Rubidium incorporated on the strontium sublattice (RbSr) in Sr₂CoTaO₆ (Fm3̄m) (1 out of 8) was studied in r²SCAN (remark: doubtful: the cells may be in different spin or electronic states, so their differences needn't come from the stated change), where its maximum atom-resolved spin moment equals 3.136 μ_B. A neutral vacant magnesium site (VMg) (next to 3 Ga and 6 Mg) in BaMg₃Ga₂ (P1̄) (relative to the pure elements, supercell of 36 atoms) was studied in HSE (remark: doubtful: it includes the strain energy of another functional's geometry), where its formation energy equals 1.3 eV. Within r²SCAN, Cu4ZnCdPb2Te8 (Amm2) (remark: doubtful: it includes the strain energy of another functional's geometry) is found to have a formation energy referenced to the I4̄2m phases of Cu₂CdPbTe₄ and Cu₂ZnPbTe₄ of 2.328 meV atom⁻¹. Within N12, SrCu₂SiS₄ (I4̄2m) is found to have a CBM effective mass of 0.28 m_e. SnPbO₃ (R3̄) was studied in r²SCAN, where its calculated band gap equals 3.5 eV. Experiment gives SnPbO3 (Fd-3m) a band gap of 2.8 eV (powder, UV-vis diffuse reflectance). Within SG4, a neutral boron interstitial defect (Bᵢ) in YPd₆Cu₆ (C2/m) (relative to the pure elements, supercell of 26 atoms) (remark: doubtful: it includes the strain energy of another functional's geometry) is found to have a formation energy of 0.2 eV. The (100) surface of UBiTe (P4/nmm) (8.7 Å film) was studied in vdW-DF2, where its magnetization M equals 0.9 μB per atom. Within HSE, bromine incorporated on the fluorine sublattice (BrF) in KAgZrF₆ (P312) (2.78% Br doping) is found to have a calculated widest gap in the density of states around E_F of 4.859 eV and a calculated occupied-unoccupied gap of 4.859 eV. Within rVV10, vanadium incorporated on the niobium sublattice (site 1 of 2) in triclinic NbS₃ (1 out of 8) is found to have a substitution energy E_sub of 0.8 eV. Within MACE-MPA-0 (machine-learned potential), Nb₂WSi₆ (C222) is found to have a formation energy per atom of -0.5 eV atom⁻¹. Within HSE, germanium incorporated on the aluminum sublattice (GeAl) in ZrNbAlC (P3̄m1) (1 out of 8) is found to have a substitution energy E_sub of -0.4 eV. The (0001) surface of Au2Ga2Sb (P63/mmc) (6.4 Å film) was studied in DFT-LDA (remark: doubtful: it includes the strain energy of another functional's geometry), where its surface energy σ equals 0.9 J/m².